Calculated properties

compound & symmetry & case & measured & functional & remark & calculated band-gap energy [eV] \\
\hline
LiF & Fm-3m & (110) surface, 7.2 Å film & bulk LiF (NaCl structure, Fm-3m): band gap 13.6 eV & DFT-PBE & - & 6.03 \\
HfZrO4 & I-4m2 & (100) surface, 8.0 Å film & - & HSE06@PBE & - & 5.91 \\
Sb & - & (11-20) film, about 11 Å thick, with As for the outermost Sb & - & HSEsol & doubtful: the k-points may have missed a band edge, or a crossing of bands & 0.36 \\
CaMgF4 & Cmmm & (010) surface, 7.1 Å film & - & LAK & - & 6.46 \\
RuIrW$_{2}$O$_{10}$ & Cm, No. 8 & - & - & DFT-PBE & - & 0.00 \\
zinc-blende AlP & - & - & band gap 2.45 eV (300 K, indirect) & GW (G0W0 from PBE) & - & 2.26 \\
LiSi2N3 & Cmc21 & (110) surface, 13.8 Å film & bulk LiSi2N3 (Cmc21): band gap 6.4 eV (powder) & WC & - & 3.71 \\
Al$_{2}$NP (11-20) surface & R3m, No. 160 & film 5.2 angstroms in thickness & - & HSE06+D3(BJ) & - & 1.65 \\